According to r2SCAN, tetragonal Ge1 Hf1 N2 (P4/mmm, No. 123) has a V/N of 11.7 Å3/atom.

At the MACE-MPA-0 (machine-learned potential) level, MgZnO2 (Pmn21) (+1.5% uniaxial strain along [001]) shows a V/N of 12.3 Å3/atom.

According to PET-OMat-S (machine-learned potential), rhombohedral Li2 O6 Os1 Ta1 (R3, No. 146) (under biaxial strain of +1.2% in the (0001) plane) has a V/N of 10.7 Å3/atom.

According to PBEsol, orthorhombic O5 Sn1 W1 (Pmm2, No. 25) (at 4 GPa) has a V/N of 13.7 Å3/atom.

At the rev-vdW-DF2 level, SnReSe4 (P2/m) shows a V/N of 23.2 Å3/atom.

At the PBE+D4 level, orthorhombic Ga2 In2 P3 Sb1 (Amm2, No. 38) (-0.8% uniaxial strain parallel to [100]) shows a V/N of 24.7 Å3/atom.

According to PBEsol, orthorhombic Nb1 O4 Ti1 (Pmn2$_{1}$, No. 31) has a V/N of 11.0 Å3/atom.

When HfSiO4 (I41/amd) at ambient pressure is measured, the volume is 10.73 Å³/atom (diffraction). According to PET-OMAD-S (machine-learned potential), tetragonal hafnium silicate (P$\bar{4}$m2, No. 115) (at 20 GPa) has a V/N of 9.0 Å3/atom.

According to PET-MAD-S 1.6 (machine-learned potential), monoclinic C1 Ge7 Si8 (C2, No. 5) (under biaxial strain of -0.75% in the (001) plane) has a V/N of 19.3 Å3/atom.

As measured, NiAl (Pm-3m) has a volume of 11.96 Å³/atom (diffraction). According to PBEsol, B2 NiAl (Pm-3m) has a V/N of 11.8 Å3/atom.

According to PBE, V2TaNbO8 (C2/m) (+1.5% uniaxial strain along [100]) has a V/N of 11.3 Å3/atom.

According to r2SCAN, MgZn3S2Se2 (P3m1) has a V/N of 21.9 Å3/atom.

According to PBE, Co4Al3Si (R3) (-0.8% biaxial strain in the (0001) plane) has a V/N of 11.8 Å3/atom.

According to PBE, TaSi7C8 (P3m1) has a V/N of 11.0 Å3/atom.

Experiment gives RhSe2 (Pa-3) a volume of 17.84 Å³/atom (diffraction). At the PBE+D3(BJ) level, pyrite-type rhodium diselenide shows a V/N of 18.2 Å3/atom.

According to CHGNet 0.3.0 (machine-learned potential), tetragonal Fe2 O6 Pb1 Sn1 (P4/mmm, No. 123) (at 1.5 GPa) has a V/N of 11.9 Å3/atom.

At the SCAN level, tetragonal O9 Sn1 Sr3 Zr2 (P4/mmm, No. 123) (at 3 GPa) shows a V/N of 13.7 Å3/atom.

At the PBE+U level, monoclinic Fe1 In3 O6 (Pc, No. 7) shows a V/N of 12.6 Å3/atom.

At the PBEsol level, monoclinic Cd5 Hg1 Se6 (Cm, No. 8) shows a V/N of 28.4 Å3/atom.

As measured, La1 Ru3 Si2 (P63/m) has a volume of 16.55 Å³/atom (diffraction). At the PET-OMat-S (machine-learned potential) level, hexagonal La1 Ru3 Si2 (P6/mmm, No. 191) (remark: doubtful: it relaxed to a cell whose proportions differ from the given one's by over 8%) shows a V/N of 16.9 Å3/atom.

Measurements on Pb3As2O8 (P21/c) find a volume of 15.04 Å³/atom (diffraction). According to r2SCAN, Pb3As2O8 (C2) has a V/N of 15.4 Å3/atom.

According to PBEsol, rhombohedral Mo1 N4 Ti2 Zr1 (R3m, No. 160) (under biaxial strain of +2.4% in the (10$\bar{1}$0) plane) has a V/N of 10.3 Å3/atom.

At the PET-OMat-S (machine-learned potential) level, tetragonal HZO (P4/mmm, No. 123) shows a V/N of 11.0 Å3/atom.

According to PBE, rhombohedral Mg2 S6 V1 Zr1 (R3, No. 146) has a V/N of 20.0 Å3/atom.

According to rev-vdW-DF2, trigonal Mo1 S4 Sn1 (P3m1, No. 156) has a V/N of 20.4 Å3/atom.

According to PBEsol, rhombohedral Hf1 O4 Ta1 (R$\bar{3}$m, No. 166) (-1% uniaxial strain parallel to [0001]) has a V/N of 10.4 Å3/atom.

At the r2SCAN level, trigonal Al1 N2 Sc1 (P3m1, No. 156) (at 15 GPa) shows a V/N of 10.9 Å3/atom.

At the PBEsol level, CuAlTe2 (P3m1) (at 6 GPa) shows a V/N of 24.8 Å3/atom.

At the LDA level, orthorhombic As1 I1 In1 Tl1 (Fmmm, No. 69) shows a V/N of 29.3 Å3/atom.

At the r2SCAN level, Li2LaIn (Fm-3m) shows a V/N of 22.5 Å3/atom.

According to PBEsol, triclinic Hf1 Se8 W3 (P1, No. 1) has a V/N of 19.4 Å3/atom.

In experiments on TiO2 (P42/mnm), the volume is 10.41 Å³/atom (diffraction). At the PBEsol level, rutile titanium dioxide shows a V/N of 10.4 Å3/atom.